Simulation summary

HSE06@PBE run on tetragonal yttrium tantalum oxide (YTaO4) (I-4m2, tetragonal) finished: theoretical smallest direct gap = 4.912 eV [experiment: YTaO4 (C2/c): optical gap 5.0 eV (single crystal, absorption edge from Tauc plots of polarized transmittance)]
mBJ run on trigonal tin oxide (SnO2) (P3221, trigonal) finished: theoretical smallest direct gap = 3.720 eV [experiment: SnO2 (P42/mnm): band gap 3.7 eV (n-type)]
hybrid DFT (HSE06) run on trigonal Zn2SeS (P3m1, trigonal), ε_[11-20] = +1%, uniaxial finished: theoretical smallest direct gap = 2.677 eV
DFT (r2SCAN) run on monoclinic Sn2S3Te (C2, monoclinic), at 0.5 GPa finished: theoretical smallest direct gap = 1.776 eV